We ran GGA-PBEsol on Zn3InAlO6 in R3m and found that its lattice constant a is 3.299 Å, its lattice constant c is 41.71 Å, its density is 5.500 g/cm³, its mean distance to the nearest neighbour is 1.976 Å, its shortest distance from In to its first shell of neighbours is 1.922 Å and its longest distance from In to its first shell of neighbours is 1.922 Å.

We ran GGA-PBEsol on trigonal NbTaCN in P3m1 (+2.4% biaxial strain parallel to (0001)) and found that its lattice constant a is 3.082 Å, its lattice constant c is 5.369 Å, its density is 11.28 g/cm³, its mean distance to the nearest neighbour is 2.219 Å, its shortest distance from Nb to its first shell of neighbours is 2.216 Å and its longest distance from Nb to its first shell of neighbours is 2.249 Å.

When tetragonal ordered PbZr$_{0.5}$Ti$_{0.5}$O$_{3}$ in P4mm is calculated with GGA-PBEsol, the lattice constant a is 5.628 Å, the lattice constant c is 4.271 Å, the density is 7.971 g/cm³ and the mean distance to the nearest neighbour is 2.035 Å.

When hexagonal InScO$_{3}$ in P6$_{3}$/mmc is calculated with GGA-PBEsol, the lattice constant a is 3.431 Å, the lattice constant c is 12.54 Å, the density is 5.399 g/cm³, the mean distance to the nearest neighbour is 2.082 Å, the shortest distance from In to its first shell of neighbours is 2.230 Å and the longest distance from In to its first shell of neighbours is 2.230 Å.

When hexagonal Cr$_{2}$CN in P$\bar{6}$m2 is calculated with GGA-PBE, the lattice constant a is 2.697 Å, the lattice constant c is 10.40 Å, the density is 6.591 g/cm³, the mean distance to the nearest neighbour is 2.023 Å, the shortest distance from C to its first shell of neighbours is 2.032 Å and the longest distance from C to its first shell of neighbours is 2.032 Å.

We ran r²SCAN on monoclinic Si$_{2}$GeO$_{6}$ in C2 and found that its lattice constant a is 8.650 Å, its lattice constant b is 4.903 Å, its lattice constant c is 5.496 Å, its density is 3.203 g/cm³, its mean distance to the nearest neighbour is 1.631 Å and its β of the conventional cell is 90.58 °.

We ran GGA-PBE on cubic Pb$_{3}$Ga in Fm$\bar{3}$m and found that its lattice constant a is 7.772 Å, its density is 9.781 g/cm³ and its mean distance to the nearest neighbour is 3.365 Å.

We ran GGA-PBEsol on hexagonal PtIr$_{3}$Cu$_{6}$ in P$\bar{6}$m2 (+1.2% biaxial strain parallel to (0001)) and found that its lattice constant a is 2.680 Å, its lattice constant c is 20.98 Å, its density is 14.68 g/cm³, its mean distance to the nearest neighbour is 2.561 Å, its shortest distance from Cu to its first shell of neighbours is 2.509 Å and its longest distance from Cu to its first shell of neighbours is 2.680 Å.

We ran GGA-PBEsol on monoclinic ordered NiGe$_{0.125}$Si$_{0.875}$ in Pm (-1% biaxial strain parallel to (100)) and found that its lattice constant a is 5.622 Å, its lattice constant b is 3.296 Å, its lattice constant c is 10.24 Å, its density is 6.464 g/cm³, its mean distance to the nearest neighbour is 2.266 Å and its shortest distance from Ge to its first shell of neighbours is 2.315 Å.

When cubic Al$_{4}$Co$_{4}$Dy$_{3}$ in I$\bar{4}$3m is calculated with GGA-PBE, the lattice constant a is 7.290 Å.

We ran r²SCAN on tetragonal ordered Ba$_{0.5}$Ca$_{0.5}$HfO$_{3}$ in P4/mmm (10 GPa) and found that its lattice constant a is 4.048 Å, its lattice constant c is 8.090 Å, its density is 7.897 g/cm³ and its mean distance to the nearest neighbour is 2.177 Å.

When unstrained MnS (α, cubic, Fm-3m) is measured, the density is 4 g/cm³ (298 K). When rhombohedral MnS in R$\bar{3}$m (-1.2% biaxial strain parallel to (0001)) is calculated with GGA-PBEsol, the lattice constant a is 3.536 Å, the lattice constant c is 8.751 Å, the density is 4.573 g/cm³, the mean distance to the nearest neighbour is 2.509 Å, the shortest distance from Mn to its first shell of neighbours is 2.509 Å and the longest distance from Mn to its first shell of neighbours is 2.509 Å.

In the lab, GaCo5Y5 (Cmcm) shows a = 4.123, b = 10.289, c = 20.539 Å (single-crystal and powder diffraction, on the paper's own axes). We ran GGA-PBE on orthorhombic GaCo$_{5}$Y$_{5}$ in Cmcm and found that its lattice constant a is 4.057 Å, its lattice constant b is 10.17 Å and its lattice constant c is 20.50 Å.

When hexagonal AlBe in P$\bar{6}$m2 is calculated with LDA, the lattice constant a is 2.688 Å, the lattice constant c is 3.923 Å, the density is 2.434 g/cm³, the mean distance to the nearest neighbour is 2.501 Å, the shortest distance from Be to its first shell of neighbours is 2.501 Å and the longest distance from Be to its first shell of neighbours is 2.688 Å.

When PtNiSi2 in Pmn21 is calculated with GGA-PBE, the lattice constant a is 3.521 Å, the lattice constant b is 5.402 Å, the lattice constant c is 5.837 Å, the density is 9.271 g/cm³, the mean distance to the nearest neighbour is 2.367 Å and the shortest distance from Pt to its first shell of neighbours is 2.362 Å.

We ran GGA-PBE on orthorhombic ordered In$_{0.5}$Ga$_{0.5}$Se$_{0.25}$Te$_{0.75}$ in Fmm2 (1.5 GPa) and found that its lattice constant a is 6.640 Å, its lattice constant b is 11.66 Å, its lattice constant c is 11.77 Å, its density is 6.058 g/cm³, its mean distance to the nearest neighbour is 2.755 Å and its shortest distance from Ga to its first shell of neighbours is 2.462 Å.

When monoclinic NiPd$_{4}$Ti$_{3}$Si$_{8}$ in Pm (uniaxial [100] strain of -1%) is calculated with GGA-PBE, the lattice constant a is 4.878 Å, the lattice constant b is 3.591 Å, the lattice constant c is 13.48 Å, the density is 6.050 g/cm³, the mean distance to the nearest neighbour is 2.433 Å and the shortest distance from Si to its first shell of neighbours is 2.343 Å.

When monoclinic MoMnPb$_{2}$O$_{6}$ in C2/m is calculated with PBE+U, the lattice constant a is 9.886 Å, the lattice constant b is 5.752 Å, the lattice constant c is 5.848 Å and the β of the conventional cell is 125.3 °.

When monoclinic ordered Sn$_{0.75}$Si$_{0.25}$O$_{2}$ in C2/m is calculated with GGA-PBEsol, the lattice constant a is 9.124 Å, the lattice constant b is 6.169 Å, the lattice constant c is 4.672 Å, the density is 6.468 g/cm³, the mean distance to the nearest neighbour is 1.905 Å and the β of the conventional cell is 90.12 °.

When monoclinic NbTi$_{7}$N$_{8}$ in C2/m is calculated with GGA-PBEsol, the lattice constant a is 9.453 Å, the lattice constant b is 4.233 Å, the lattice constant c is 8.456 Å, the density is 5.926 g/cm³, the mean distance to the nearest neighbour is 2.091 Å and the β of the conventional cell is 116.5 °.

When orthorhombic ordered Sn$_{0.125}$Si$_{0.375}$Ge$_{0.5}$ in Amm2 (4 GPa) is calculated with GGA-PBE, the lattice constant a is 3.993 Å, the lattice constant b is 8.008 Å, the lattice constant c is 11.31 Å, the density is 4.531 g/cm³, the mean distance to the nearest neighbour is 2.414 Å and the shortest distance from Ge to its first shell of neighbours is 2.369 Å.

When tetragonal InYN$_{2}$ in P4/nmm (+1.5% biaxial strain parallel to (001)) is calculated with GGA-PBE, the lattice constant a is 3.495 Å, the lattice constant c is 9.312 Å, the density is 6.765 g/cm³, the mean distance to the nearest neighbour is 2.279 Å, the shortest distance from N to its first shell of neighbours is 2.219 Å and the longest distance from N to its first shell of neighbours is 2.472 Å.

We ran GGA-PBEsol on trigonal Mg$_{3}$Se$_{2}$Te in P3m1 (-1.5% biaxial strain parallel to (0001)) and found that its lattice constant a is 4.266 Å, its lattice constant c is 21.28 Å, its density is 3.550 g/cm³, its mean distance to the nearest neighbour is 2.596 Å, its shortest distance from Mg to its first shell of neighbours is 2.569 Å and its longest distance from Mg to its first shell of neighbours is 2.784 Å.

We ran GGA-PBE on Mg2AsBr in R3m, rhombohedral (at 2 GPa) and found that its lattice constant a is 4.357 Å, its lattice constant c is 20.13 Å, its density is 3.063 g/cm³, its mean distance to the nearest neighbour is 2.547 Å, its shortest distance from Mg to its first shell of neighbours is 2.455 Å and its longest distance from Mg to its first shell of neighbours is 2.521 Å.